First-principles data

GeSc2Te4 (space group R-3m), +1% biaxial strain in the (0001) plane by r2SCAN+rVV10 → lowest optical phonon frequency at Γ (imaginary shown as negative) 43.84 cm⁻¹
Hg2Se4TeZn3 (space group No. 160), (0001) in-plane biaxial strain of +1% by BEEF-vdW (remark: without LO-TO splitting) → highest-frequency Γ mode without LO–TO splitting 208 cm⁻¹
Au3MgMn2 (space group No. 123) by SevenNet-l3i5 (machine-learned potential) (remark: not the ground state; doubtful: it relaxed to a cell whose proportions differ from the given one's by over 8%) → bulk modulus B 92 GPa
A15 SiW3 (space group No. 223) by MS-PBEl → volume 14.8 Å3/atom
La2OY2 (space group No. 123) by MACE-MPA-0 (machine-learned potential) → volume 27.3 Å3/atom
rhombohedral LaFeO3 (space group R-3c), -2.4% biaxial strain in the (0001) plane by MACE-MPA-0 (machine-learned potential) → volume 12.2 Å3/atom; vs expt.: unstrained LaFeO3 (Pnma): volume 12.10 Å³/atom (50 K, diffraction)
Ca3Zn (space group No. 187) by PBEsol → electronic density of states near the Fermi level (within about 0.2 eV) 1.171 states/eV per atom, Voigt–Reuss–Hill shear modulus 7.21 GPa, VRH Young's modulus 19.38 GPa, C11 26.22 GPa, C12 18.33 GPa, C13 13.25 GPa
low cristobalite (O2Si), (110) in-plane biaxial strain of -1% by r2SCAN (remark: without LO-TO splitting) → highest-frequency Γ mode without LO–TO splitting 1194 cm⁻¹; vs expt.: unstrained O2Si (P41212): highest zone-centre phonon 1196 cm⁻¹ (powder, infrared spectroscopy)
YB2C2 (space group I4/mcm) by PBEsol → heat of formation -0.49 eV/atom
InBiS (space group C2/m) by DD-r2SCANH → calculated bandgap 1.18 eV
L12 GeNi3 by HSE12s (remark: without LO-TO splitting) → highest-frequency Γ mode without LO–TO splitting 299 cm⁻¹
Y3Sc2GaN6 (space group P3m1), on the lattice of Y3Sc2InN6 by revPBE0 → calculated bandgap 2.01 eV
VTi2W3 (space group P4/mmm) by AM05 → electronic density of states near the Fermi level (within about 0.2 eV) 1.381 states/eV per atom
Nb (space group No. 227) by AM05 → electronic density of states near the Fermi level (within about 0.2 eV) 1.021 states/eV per atom
Al4As5P3Sr6 (space group No. 1) by r2SCAN → heat of formation -1.19 eV/atom
SrCuSi (space group P-6m2) by AM05 → calculated bandgap 0.00 eV
GaHfZr (space group No. 129) by PBEsol → C33 238.5 GPa, C44 45.57 GPa, ν (Hill average) 0.319, longitudinal sound velocity vl (polycrystalline) 4.310 km/s, aggregate shear-wave velocity VS 2.220 km/s, elastic-constant Debye temperature TD 273.6 K
Cs3S2Se2Ta (space group No. 42) by r2SCAN+D3(BJ) (remark: doubtful) → directional harmonic mean hole mass ⟨1/mh*⟩⁻¹ 2.109 m0
AlIn5Ni2Rh4 (space group No. 139) by PBEsol → bulk modulus B 166 GPa
AgAu3InLa (space group No. 160) by r2SCAN → volume 21.2 Å3/atom
Cd4S2SeTe (space group No. 160), uniaxial [1-100] strain of +1.5% by vdW-DF-cx → volume 28.3 Å3/atom
rutile SnO2 (space group P42/mnm), +1.5% biaxial strain in the (100) plane by vdW-DF-C09 → energy difference ΔE with respect to the unstrained lattice 3.484 meV atom⁻¹, average in-plane stress (σxx + σyy)/2 (tensile > 0) 3.116 GPa
alpha-O3W (space group No. 130), uniaxial [110] strain of -3% by PET-OMAD-S (machine-learned potential) → lowest optical phonon frequency at Γ (imaginary shown as negative) -25.88 cm⁻¹
N4S3Sb2Se (space group No. 8) by rVV10 → volume 23.9 Å3/atom
chalcopyrite AgGaS2 (space group I-42d) by PBEsol → bulk modulus B 72 GPa; vs expt.: bulk modulus 72.2 GPa (average of published measurements)
Pt3SbZn2 (space group No. 164) by PBEsol (remark: without LO-TO splitting) → highest-frequency Γ mode without LO–TO splitting 203 cm⁻¹
KBiIn2I5Cl (space group P1) by PBEsol → directional harmonic mean hole mass ⟨1/mh*⟩⁻¹ 1.966 m0, Voigt–Reuss–Hill shear modulus 1.88 GPa, VRH Young's modulus 5.34 GPa, ν (Hill average) 0.420, longitudinal sound velocity vl (polycrystalline) 1.749 km/s
W4Si3Ge5 (space group Imm2) by vdW-DF3-opt1 → volume 14.4 Å3/atom
S2SeTe3Zn6 (space group No. 1) by HSE06 → average electron effective mass 0.14 m0
Si5Ge (space group P21) by PBEsol → highest zone-center phonon frequency of the computed cell 499.1 cm⁻¹, mixing enthalpy (reference states: Ge and Si, both in space group P43212) 13.70 meV atom⁻¹
NiO3Sr (space group No. 186) by r2SCAN → volume 12.0 Å3/atom
AsBa4Br2Rh (space group No. 10) by PET-MAD-S 1.6 (machine-learned potential) → volume 36.7 Å3/atom